Lu2O2Se in P-3m1, (11-20) surface, 7.4 Å film by LDA (remark: doubtful: it includes the strain energy of another functional's geometry) → E_surf 1.3 J m-2
Pt2SSeTe2 in P-3m1, trigonal, substitutional bromine impurity at the sulfur site (Br(S)), 1 out of 6 by rSCAN → density of states within about 0.4 eV of the Fermi energy 0.392 states/eV per atom
Ca3Ag2F8(0 0 1) surface in P2/m, monoclinic, 9.6 Å thick film by HSE03+SOC → conduction band minimum below the vacuum level 3.1 eV
β-CuCNS in P63mc, hexagonal, substitutional nickel impurity at the copper site (Ni(Cu)), 1 out of 8 by r²SCAN → total magnetization of the cell 1 μ_B, largest local magnetic moment (spin contribution) 0.714 μ_B
M-YTaO4 in C2/c, monoclinic, substitutional gold impurity at the tantalum site (Au(Ta)), 1 out of 4 by r²SCANh (remark: doubtful) → theoretical max. energy gap near E_F 2.635 eV [expt.: undoped YTaO4 (C2/c): optical gap 5.0 eV (single crystal, absorption edge from Tauc plots of polarized transmittance)]
TiCo(1 0 0) surface in Pnma, orthorhombic, 10.4 Å thick film by optB88-vdW → theoretical electronic band gap 0.0 eV [expt.: bulk TiCo (Pm-3m): band gap 0 eV (a metal, no gap)]
majindeite (Mg2Mo3O8) by optB86b-vdW (remark: doubtful: it includes the strain energy of another functional's geometry) → heat of formation -2.4 eV per atom
HfTiV8Si6 in C2, monoclinic, neutral vanadium vacancy (Vac(V)), supercell of 32 atoms by PBEsol → density of states within about 0.4 eV of the Fermi energy 0.801 states/eV per atom
Sc5Te8 in C2/m, P substituting for Te (site 2 of 3), 1 in 16 by PBEsol → density of states within about 0.4 eV of the Fermi energy 0.364 states/eV per atom
CdC4N2H4Cl2(1 0 0) surface in C2/m, monoclinic, 11.5 Å thick film by HSE06 → theoretical electronic band gap 3.9 eV
ZrVS4 in Pc, Br substituting for S (site 3 of 4), 1 in 16 by r²SCAN → density of states within about 0.4 eV of the Fermi energy 0.210 states/eV per atom, near-E_F spin polarization 93.11 %, total magnetization of the cell 4.999 μ_B, largest local magnetic moment (spin contribution) 1.577 μ_B
Hf2VTa2C5 in Cm by MACE-MPA-0 (machine-learned potential) → atomic volume 11 A^3/atom
Ga6PAs5 in Pm, monoclinic, substitutional tin impurity at the gallium site (Sn(Ga)) (site 3 of 6), 1 out of 12 by PET-OMAD-S (machine-learned potential) → ΔE_sub 0.8 eV
MgLaPd2Ge2, (10-10) thin film, ≈8-Å-thick layer, indices in the ordered crystal's lattice basis by r²SCAN → workfunction 4.5 eV
Pd3Se in Cmcm, Br substituting for Se, 1 in 8 by PET-OMat-S (machine-learned potential) → ΔE_sub 1.2 eV
TaSi7C8 in Cm, neutral Si-on-C antisite (site 2 of 8), 32-atom cell, from the pure elements by vdW-DF-cx (remark: doubtful: it includes the strain energy of another functional's geometry) → defect formation energy 3.8 eV